MgLi6SiAs4 (space group I-42m) by DFT (r2SCAN) -> compression modulus 43 GPa
molybdenum mononitride (space group Pm-3m) by DFT (r2SCAN) -> shear modulus of elasticity 207 GPa, elastic modulus (E) 515 GPa; vs experiment: MoN (P63mc): shear modulus 190 GPa (ultrasonic sound velocities)